Computed values

Q: What does DFT-LDA give for a (010)-oriented surface of indium monoiodide (Cmcm, no. 63) (d_slab = 18.6 Å)?
A: The IP is 4.62 eV.

Task: estimate the GGA-PBEsol result for a (100)-oriented surface of ordered Sr₀.₅Ca₀.₅TiO₃ (I-42m, no. 121) (d_slab = 10.8 Å).
Answer: IP 6.33 eV

Q: What does GGA-PBE give for a (0001)-oriented surface of quartz (silicon(IV) oxide) (P3₁21, no. 152) (d_slab = 5.5 Å)?
A: The IP is 8.32 eV.
Experimentally, SiO2 (amorphous) has an ionisation energy of 9.4 eV.

Task: estimate the GGA-PBEsol result for the (11-20) surface of In2PSb (R3m) (4.4 Å film).
Answer: IP 5.00 eV

Q: What does rSCAN give for a (110)-oriented surface of gamma-lithium metaborate (d_slab = 6.0 Å)?
A: The IP is 6.85 eV.

Task: estimate the PBE+D3(BJ) result for the (100) surface of monoclinic InGaO3 (C2/m) (12.7 Å film).
Answer: IP 6.76 eV

Task: estimate the GGA-PBE result for a (10-10) film of AlN (about 8 Å thick, with In for the outermost Al).
Answer: IP 4.72 eV

Task: estimate the DFT-LDA result for the (010) surface of Al2PSb (Cm) (4.1 Å film).
Answer: IP 5.51 eV

Task: estimate the optB88-vdW result for a (10-10)-oriented surface of wurtzite zinc monoxide (d_slab = 8.5 Å).
Answer: IP 5.87 eV
When the (10-10) surface of ZnO (P63mc) is measured, the ionisation energy is 8 eV ((10-10) face).

Q: What does HSE06@PBE give for a two-dimensional crystal of epsilon-indium(II) selenide (layer count 2)?
A: The IP is 5.99 eV.

Task: estimate the WC result for a two-dimensional crystal of AlNbN₂Br₂ (Pm, no. 6) (layer count 2).
Answer: IP 5.55 eV

Task: estimate the GGA-PBEsol result for a (0001)-oriented surface of hexagonal diamond elemental silicon (film thickness: 12.6 Å, termination: H).
Answer: IP 4.50 eV

Q: What does GGA-PBEsol give for a (11-20)-oriented surface of ordered Mg₀.₅Zn₀.₅S₀.₅Se₀.₅ (P3m1, no. 156) (d_slab = 10.0 Å)?
A: The IP is 6.02 eV.

Q: What does HSE06@PBE give for the (100) surface of Si3GeSn2 (Imm2) (8.2 Å film, hydrogen-capped)?
A: The IP is 4.83 eV.

Task: estimate the PBE+D3(BJ) result for a two-dimensional crystal of ordered Hf₀.₈Zr₀.₂S₂ (C2/m, no. 12) (layer count 2).
Answer: IP 6.32 eV

Task: estimate the HSE06+D3(BJ) result for a (110)-oriented surface of LaSO (Cmce, no. 64) (d_slab = 13.4 Å).
Answer: IP 4.04 eV

Q: What does GGA-PBE give for a (001)-oriented surface of ordered Hf₀.₅Ti₀.₅O₂ (P2₁/c, no. 14) (d_slab = 7.8 Å)?
A: The IP is 6.36 eV.

Task: estimate the GGA-PBEsol result for a (110)-oriented surface of NaCl-type sodium hydride (d_slab = 10.2 Å).
Answer: IP 4.12 eV

Task: estimate the r²SCAN result for a (11-20)-oriented surface of HgCd₂S₂Se (P3m1, no. 156) (d_slab = 6.4 Å).
Answer: IP 5.92 eV

Task: estimate the GGA-PBE result for a (100)-oriented surface of BeZn₄Se₅ (I-4m2, no. 119) (d_slab = 7.9 Å).
Answer: IP 5.70 eV

Q: What does PBE+D3 give for the (010) surface of BaSnS2 (P21/c) (6.0 Å film)?
A: The IP is 3.70 eV.

Q: What does PBE+D3(BJ) give for a two-dimensional crystal of ordered MoSSe₀.₅Te₀.₅ (Cm, no. 8) (layer count 2) (remark: doubtful)?
A: The IP is 3.84 eV.

Q: What does HSE give for a (100)-oriented surface of Cd₃SeTe₂ (I-4m2, no. 119) (d_slab = 9.0 Å)?
A: The IP is 5.84 eV.

Task: estimate the GGA-PBEsol result for a (10-10) thin film of zinc telluride (about 11 Å thick, with selenium in place of the outermost tellurium).
Answer: IP 5.41 eV